First-principles data

We ran r2SCAN+rVV10 on TlF (F-43m, no. 216) and found that its volume is 27 Å³/atom. Measurements on TlF (Pma2) find a volume of 21.63 Å³/atom (diffraction).

We ran optB86b-vdW on SbBr2F (Cm) and found that its volume is 28 Å³/atom.